Calculations on B2NP (R3m) with HSE06@PBE yield a computed minimum direct energy gap of 2.303 eV. Calculations on the (0001) surface of GeSi (P6_3/mmc, No. 194) (H-capped slab of thickness 6.4 Å) with GGA-PBEsol yield a computed minimum direct energy gap of 1.421 eV. Calculations on the (010) surface of GeMgO6Sc2 (P2_1/c, No. 14) (d_slab = 10.6 Å) with HSE06 hybrid DFT yield a computed minimum direct energy gap of 4.633 eV. With HSE06@PBE, we obtain for Be2CCaS (P3m1, No. 156) a computed minimum direct energy gap of 3.172 eV. With GGA-PBE, we obtain for Cl4H2Mg3 (I4/mmm, No. 139) a computed minimum direct energy gap of 3.900 eV. Calculations on 2H-MoTe2 (P6_3/mmc, No. 194) with r2SCAN+rVV10 yield a computed minimum direct energy gap of 1.081 eV. As measured, MoTe2 (P63/mmc) has a smallest direct gap of 1.06 eV (spectroscopic ellipsometry). Calculations on the (11-20) surface of GaAl2As2P (P3m1) (4.0 Å film) with GGA-PBEsol yield a computed minimum direct energy gap of 1.966 eV. Calculations on the (010) surface of AsIn3PSb (Cm, No. 8) (d_slab = 6.5 Å) with GGA-PBEsol yield a computed minimum direct energy gap of 0.761 eV.